Computed values

DFT-LDA run on TiCo [No. 221], (001) in-plane biaxial strain of +0.75% (remark: doubtful) finished: net magnetic moment μ = 0.0 μ_B/atom
PET-OMAD-S (machine-learned potential) run on TaNbN2 [No. 6], (001) in-plane biaxial strain of +2% finished: energy relative to the unstrained structure = 17.20 meV per atom, avg. in-plane stress (+ = tension) = 12.69 GPa
r²SCAN run on CdSnSiGeO7 [No. 1], uniaxially strained by +1.2% along [010] finished: electron band mass = 0.32 mₑ
rev-vdW-DF2 run on SnS [No. 194] finished: E_form = -0.5 eV per atom [experiment: SnS (Pnma): formation enthalpy = -100 kJ/mol (298 K)]
GGA-PBE run on Li2GeTeO6 [No. 146], (11-20) in-plane biaxial strain of -0.5% finished: lattice parameter c = 13.18 Å, density = 5.298 g cm⁻³, mean nearest-neighbour distance = 1.923 Å, minimum distance from Ge to its nearest neighbors = 1.886 Å, longest Ge–neighbour distance in the first coordination sphere = 1.975 Å, (11-20) out-of-plane strain = 0.273 % [experiment: unstrained Li2GeTeO6 (R3): a = 4.996, c = 14.335 Å (single crystal, 273 K, single-crystal X-ray diffraction)]
GFN1-xTB (tight binding) run on HfTi3O8 [No. 8], (001) in-plane biaxial strain of +3.6% finished: volume = 12 Å³ per atom
CHGNet 0.3.0 (machine-learned potential) run on CdCoO2 [P4/mmm] (remark: not the ground state) finished: incompressibility = 165 GPa
GFN1-xTB (tight binding) run on β-Si3N4 [No. 176] finished: volume = 11 Å³ per atom [experiment: volume = 10.39 Å³/atom (150 K, diffraction)]
PET-OMAD-S (machine-learned potential) run on Te [Pbam], at 4 GPa finished: volume = 29 Å³ per atom [experiment: Te (P3221) at ambient pressure: volume = 33.77 Å³/atom (diffraction)]
PBE+rVV10L run on Ge4Te3S, 2D form, biaxially strained in plane by +2.4% finished: ionization energy = 4.6 eV
rSCAN run on Ni4MgPb [No. 187], under 10 GPa pressure finished: electronic density of states near the Fermi level (within about 0.2 eV) = 0.598 states/eV per atom
GGA-PBE run on Sr4Cd4Pb3Te3 [No. 8], (001) in-plane biaxial strain of -1.5% finished: unit-cell edge length a = 17.14 Å, unit-cell parameter b = 4.444 Å, lattice parameter c = 14.36 Å, density = 6.366 g cm⁻³, mean nearest-neighbour distance = 3.100 Å, minimum distance from Pb to its nearest neighbors = 2.925 Å